Computed values

GdNi2P2 in I4/mmm, -1.6% uniaxial strain along [100] by EV93 -> net moment 1.39 μB per atom
Cd3SnSe2Te2 in R3m, no. 160 by PET-MAD-S 1.6 (machine-learned potential) (remark: without LO-TO splitting) -> top optical phonon 151 cm⁻¹
Pt3Pd2Cu in P-3m1, no. 164 by EAM (force field) -> bulk modulus 241 GPa
La2Ir3InSi4 in P-4m2, no. 115, at a pressure of 1.5 GPa by r2SCAN meta-GGA -> volume 18.5 Å³ per atom
Sn2TiO4 in P42/mbc by HSE06 hybrid DFT -> computed smallest direct gap 2.020 eV [lab value: band gap = 1.5 eV (powder, surface photovoltage spectroscopy)]
SbGaO2Se in P4mm, no. 99, -0.75% isotropic strain within the (001) plane by r2SCAN meta-GGA -> computed band gap 1.18 eV
Ba3Ni in Cmmm, no. 65 by HSE06 hybrid DFT -> computed band gap 0.00 eV
TlInCdGeTe4 in I222, no. 23, cell parameters taken from TlInCdGeSe4 by DFT (PBEsol) -> elastic Debye temperature 190.7 K
TaCoNi2Al4 in P4/mmm by MS-PBEl -> density of states within about 0.2 eV of the Fermi level 0.372 states/eV per atom, spin polarisation near the Fermi level -5.72 %, largest spin moment on one atom 1.145 μB
TiOsFeAl in F-43m, no. 216, +3.6% biaxial strain in (001), no Poisson relaxation by MACE-MPA-0 (machine-learned potential) -> energy relative to the unstrained cell 49.69 meV/atom, mean in-plane stress, positive in tension 14.44 GPa
Ca3Al3Sn2NbO14 in P321, no. 150 by r2SCAN meta-GGA -> mean electron mass 0.55 electron masses
Zr4Fe2Pt2SbAs3 in C2, -4.5% biaxial strain in the (100) plane by PET-MAD-S 1.6 (machine-learned potential) -> energy relative to the unstrained cell 58.73 meV/atom, mean in-plane stress, positive in tension -11.55 GPa
Ti3Ru2Cu in P4/mmm, no. 123 by LDA (VWN) -> computed band gap 0.00 eV
Ag2FeCuBi2O8 in P-4 by PBEsol+SOC -> net moment 0.23 μB per atom
GaAl5P5N in P3m1, no. 156 by MS1 -> computed band gap 1.05 eV
Ca3Ag2Sn2As4 in P-3m1, +1% biaxial strain in the (0001) plane by vdW-DF3-opt2 -> density of states within about 0.4 eV of the Fermi level 0.154 states/eV per atom